Calculated properties

Task: estimate the HSEsol result for Ga₂Zn₃Ni₃ in Pmmm.
Answer: bulk elastic modulus 149 GPa

Task: estimate the HSE06@PBE result for Sr2BiTaO6 in C2/m.
Answer: calculated VBM–CBM gap 3.51 eV

Q: What does PBEsol give for ZrCu₃LiTe₄ in P4̄3m?
A: The directionally averaged hole effective mass (harmonic mean) is 0.423 m0, the Hill-averaged shear modulus GH is 15.72 GPa, the Young's modulus E in the Hill approximation is 42.06 GPa, the elastic modulus C11 is 67.98 GPa and the elastic modulus C12 is 30.72 GPa.

Q: What does HSE06 give for PbSn₃Li₂Te₆ in C2/m?
A: The calculated VBM–CBM gap is 0.00 eV.

Q: What does HSE06 give for Bi₂Zn₂O₇ in C2/m (lattice parameters set to Zn₂V₂O₇ values)?
A: The calculated VBM–CBM gap is 1.43 eV.

Q: What does G0W0+BSE give for urea (CH₄N₂O) (at 4 GPa)?
A: The Eb (lowest direct exciton) is 2.166 eV, the E_opt (first bright exciton) is 7.191 eV and the n at 589 nm including e–h interaction is 1.672.
In the lab, CH4N2O (P-421m) at ambient pressure shows a refractive index of 1.484 (at 589 nm, in the basal plane, mineralogical optical data).

Q: What does OFR2 give for Fe in R3̄m?
A: The density of states within about 0.2 eV of the Fermi energy is 1.299 states/eV per atom and the average band velocity magnitude at EF is 3.068 10⁵ m/s.

Q: What does PET-OMat-S (machine-learned potential) give for BAl₄P₄As in R3m (remark: without LO-TO splitting)?
A: The highest optical phonon frequency at Γ is 700 1/cm.

Q: What does PBEsol+DMFT give for Nb3CrN4 in R-3m (on the lattice of Hf3CrN4)?
A: The largest screened d-shell local moment in the paramagnetic phase is 2.352 Bohr magnetons and the highest instantaneous on-site magnetic moment of the d electrons is 2.722 Bohr magnetons.

Q: What does HSE06 give for Ta2VO6 in P42/mnm (+2% biaxial strain in the (001) plane) (remark: not the ground state)?
A: The magnetization M is 0.33 μ_B/atom.

Task: estimate the HSE06 result for fergusonite LaNbO4 in C2/c.
Answer: atomic volume 13.9 A^3/atom
As measured, it has a volume of 13.85 Å³/atom (diffraction).

Q: What does r2SCAN give for Al₃Au₇ in C2/m?
A: The atomic volume is 17.3 A^3/atom.